Calculated properties

1. Cs₂NaAgCl₆ (space group I4/mmm): HSE06 calculated least direct gap 1.07 eV
2. Ta₅C₃Sb (space group P3̄m1), non-spin-polarized: r2SCAN+rVV10 density 13.41 g/cm³, cohesive energy 8.12 eV/atom, states at Fermi level 0.292 per eV per atom
3. V3SiN (space group Cmcm): r2SCAN density 5.76 g/cm³, cohesive energy 5.60 eV/atom, states at Fermi level 0.54 per eV per atom
4. Th2TiGeO8 (space group I-4m2): PBEsol, at 300 K with vibrations volume at 300 K with vibrations by PBEsol 14.53 Å³ per atom
5. OsO₂ (space group P3̄1m): PBEsol formation energy -0.9 eV/atom [experiment: OsO2 (tetragonal, P42/mnm): formation enthalpy -295 kJ/mol (298 K)]
6. beta-CsBiS₂ (space group P2₁/c): HSEsol calculated least direct gap 2.50 eV, calculated band gap with spin-orbit coupling 2.09 eV, density 5.08 g/cm³, energy above competing phases 21 meV/atom [experiment: band gap 1.43 eV (β, CsSbS2 type)]
7. RbTbZnTe₃ (space group Cmcm): HSE06 (remark: 4f levels left out) calculated band gap 2.1 eV
8. PaUTe8 (space group P4/mcc): r2SCAN (remark: the magnetic order is undecided) largest atomic moment 2.30 μB, magnetisation 0.00 T, size of the spin polarisation at Fermi level 0.0 %, lead of parallel spins over the best other order -2 meV per magnetic atom
9. BaTiSe3 (space group Cmc21): r2SCAN+rVV10 calculated band gap 0.0 eV [experiment: BaTiSe3 (P31c): band gap 0.2 eV (lowest absorption edge in polarised infrared transmission)]
10. Na₃Sn₃BiSb₂ (space group P6₃mc): r2SCAN formation energy -0.3 eV/atom
11. Mn₂PN₃ (space group P1): r2SCAN+rVV10 density 4.73 g/cm³, energy above competing phases 30 meV/atom, cohesive energy 4.84 eV/atom
12. NiBe (space group Pm-3m): PBEsol magnetic moment 0.0 μB/atom
13. tetragonal RbCrF₃ perovskite: r2SCAN+U density 4.21 g/cm³
14. TiVCl₆ (space group Fdd2): PBE volume 25 Å³/atom
15. SmRh2 (space group Fd-3m): PBE bulk modulus 148 GPa
16. ScPt₂Zn (space group Fm3̄m): r2SCAN density 13.11 g/cm³, cohesive energy 5.20 eV/atom, states at Fermi level 0.45 per eV per atom